First-principles data

At the r2SCAN+U level, La$_{2}$O$_{6}$VZn (space group P2$_{1}$/c) shows a volume of 12.2 Å³/atom.
According to r2SCAN+rVV10, RbK2AuSi4 (space group P-4m2) has an energy of formation of -0.13 eV/atom.
According to a constant relaxation time in r2SCAN with spin-orbit coupling, Cs$_{2}$PbSn$_{3}$Sr (space group P2$_{1}$/m) (temperature: 300, doping: 20) has a Seebeck coefficient with 10²⁰ electrons per cm³ at 300 K from the bands alone of -213 μV/K and a Seebeck coefficient with 10²⁰ holes per cm³ at 300 K from the bands alone of 164 μV/K.
According to r2SCAN+D4, F$_{5}$N$_{3}$S$_{4}$ (space group P1) has a calculated band gap of 2.56 eV.
According to HSEsol, LaInSe2 (space group Amm2) has a volume of 25.5 Å³/atom.
At the HSE level, As$_{3}$Cu$_{4}$P$_{5}$Si (space group P-1) shows a net moment of 0.00 μB/atom.
According to r²SCAN, Na2BaSn (space group Fm-3m) has a net moment of 0.00 μB/atom.
According to r2SCAN+rVV10, molysite (Cl$_{3}$Fe) (space group R-3) has a calculated least direct gap of 1.37 eV.
According to HSE, AuNaS$_{2}$ (space group Pmmm) has a net moment of 0.00 μB/atom.
At the r²SCAN level, C$_{2}$Cl$_{4}$Li$_{3}$Lu$_{3}$ (space group P-3m1) shows a bulk modulus of 63 GPa.
According to r²SCAN, Cl$_{2}$NbO (space group P2/c) has a density of 3.49 g/cm³, an energy above competing phases of -38 meV/atom and a cohesive energy of 5.04 eV/atom.
According to r2SCAN+rVV10, ordered K$_{1.5}$Na$_{0.5}$P$_{3}$ (space group F222) has a net moment of 0.00 μB/atom.
According to an optimally tuned hybrid (PBE-based), AgTeTl (space group Pnma) has a tuned share of exact exchange at short range of 22.6 % and a spread of the Wannier function that it's tuned on of 4.38 Å².
As measured, Gd2O3 (Ia-3) has a volume of 15.70 Å³/atom (diffraction). According to GGA-PBE, Gd$_{2}$O$_{3}$ (space group Pnma) has a volume of 15.1 Å³/atom.
At the HSE level, Al$_{7}$Se$_{10}$ (space group R32) shows a net moment of 0.00 μB/atom.
According to r2SCAN+U, kieserite-type MnSeO$_{4}$·H$_{2}$O has a shear modulus of 19 GPa and a Young's modulus of 49 GPa.
According to r²SCAN, H$_{6}$LaNi$_{4}$Rh (space group P3m1) has a calculated band gap of 0.00 eV.
According to r²SCAN, BaPtSi$_{3}$ (space group I4mm) has an energy of formation of -0.64 eV/atom.
According to r2SCAN+rVV10, Na$_{2}$NiO$_{2}$ (space group C2/m) has a net moment of 0.00 μB/atom.
At the r²SCAN level, Mn$_{6}$P$_{2}$Pb$_{2}$Sn$_{2}$Zr (space group P6/mmm) shows a net moment of 0.00 μB/atom.
At the r2SCAN+rVV10 level, Cr$_{2}$CsF$_{6}$ (space group Imma) shows a volume of 15.7 Å³/atom.
At the GGA-PBE level, La$_{3}$Ni$_{3}$P$_{2}$Si (space group Cmcm) shows an energy of formation of -1.03 eV/atom.
According to r²SCAN, Cd$_{3}$CuLa$_{4}$ (space group P4/mmm) has a density of 6.93 g/cm³, an energy above competing phases of 19 meV/atom, a cohesive energy of 3.16 eV/atom and a states at Fermi level of 0.91 per eV per atom.
At the a learned potential, on a structure that the potential relaxed and DFT didn't level, Sm4Mg13Ru4Cd3 (space group Cmmm) shows a volume by a learned potential, on a structure that it relaxed and DFT didn't of 21.26 Å³ per atom, a formation energy by a learned potential, on a structure that it relaxed and DFT didn't of -0.139 eV per atom and an energy above rivals by a learned potential, on a structure that it relaxed and DFT didn't of 11 meV per atom.